Calculated properties

Within r²SCAN, Reuss's bound at 300 K, Sc3PbB [Pm-3m] is found to have a Reuss bulk modulus at 300 K by r2SCAN of 81.2 GPa. SrCuSF [P4/nmm] was studied in HSE06, where its calculated least direct gap equals 2.96 eV. Measurements on it find a band gap of 3.1 eV. Within Boltzmann equation in r²SCAN, SnNa2S3 [Cmc21] is found to have a share of the lattice thermal conductivity that is tunnelling between modes at 300 K by the Boltzmann equation in r2SCAN of 18.08 %, a ratio of the best direction's lattice thermal conductivity to the worst's at 300 K by the Boltzmann equation in r2SCAN of 1.12, a lattice thermal conductivity in its worst direction at 300 K by the Boltzmann equation in r2SCAN of 1.19 W/(m K), a mean width of the phonons, as a share of their frequency, at 300 K by the Boltzmann equation in r2SCAN of 6.24 % and a mean lattice thermal conductivity at 300 K by the Boltzmann equation in r2SCAN of 1.24 W/(m K). Within r²SCAN, ZnPdY [Pnma] is found to have a net magnetic moment of 0.00 μB/atom. Ru4TaSc3 [I4/mmm] was studied in the bands' velocities (r²SCAN, with PBEsol's spin-orbit correction), where its plasma energy in r2SCAN, with any correction for spin-orbit coupling equals 5.67 eV. Within G₀W₀@r²SCAN, SnAuMg4 [Pnma] is found to have a lifetime of electrons at 2 eV by G0W0 of 11.0 fs, an inelastic mean free path of electrons at 2 eV by G0W0 of 7.5 nm, an inelastic mean free path of electrons at 5 eV by G0W0 of 1.6 nm, a lifetime of holes at 2 eV by G0W0 of 5.7 fs and an inelastic mean free path of holes at 2 eV by G0W0 of 3.7 nm. HgInAsSe [R3m] was studied in r²SCAN+rVV10, where its density equals 6.83 g/cm³, its energy above competing phases equals 24 meV/atom and its cohesive energy equals 2.61 eV/atom. Cu2Sc2P3 [C2/m] was studied in r²SCAN, where its spin polarisation of the current, negative for the minority spin equals 0.00 %, its lowest plasma frequency of any direction equals 0.95 eV, its highest plasma frequency of any direction equals 1.53 eV, its resistivity times mean free path equals 120.3 10⁻¹⁶ Ω m², its resistivity times mean free path, along the best axis equals 85.5 10⁻¹⁶ Ω m² and its resistivity times mean free path, along the worst axis equals 186.3 10⁻¹⁶ Ω m². FeAsTe [P21/c] was studied in r²SCAN, where its volume equals 17.9 Å³/atom. Within a photodiode's simulation (drift-diffusion, with HSE06's gap and AMSET on r²SCAN's bands), ScRhTe [F-43m] is found to have a photodiode bandwidth of 6.85 GHz, a bandwidth-efficiency product of 6.85 GHz, a saturation current density of 457.3 A/cm² and a quantum efficiency at 355 nm of 100 %. BiIn2Te [R-3m] (pH: 7) was studied in a Pourbaix diagram (r²SCAN+rVV10, with tabulated energies of ions and oxides), where its driving force to decompose in water at pH 7 and 1.23 V equals 3.80 eV per atom, its share of its atoms other than O and H that dissolve or leave as gas at pH 7 and 1.23 V equals 0.00 % and its volume of the solids with oxygen that it turns into at pH 7 and 1.23 V, over its own equals 1.4. Within Boltzmann equation in r²SCAN, with Si's mass set to 72.6, barium metasilicate [R-3m] (temperature: 300, mass of: Si, mass: 72.6) is found to have a share of the lattice thermal conductivity that is tunnelling between modes at 300 K by the Boltzmann equation in r2SCAN, with one element's mass changed of 14.58 %, a share of the heat-carrying phonons' scattering that is by four-phonon collisions at 300 K by the Boltzmann equation in r2SCAN, with one element's mass changed of 6.8 %, a free path beyond which half of the heat is carried at 300 K by the Boltzmann equation in r2SCAN, with one element's mass changed of 19.6 nm, a lattice thermal conductivity along a at 300 K by the Boltzmann equation in r2SCAN, with one element's mass changed of 2.95 W/(m K), a lattice thermal conductivity along b at 300 K by the Boltzmann equation in r2SCAN, with one element's mass changed of 2.95 W/(m K) and a lattice thermal conductivity along c at 300 K by the Boltzmann equation in r2SCAN, with one element's mass changed of 4.00 W/(m K).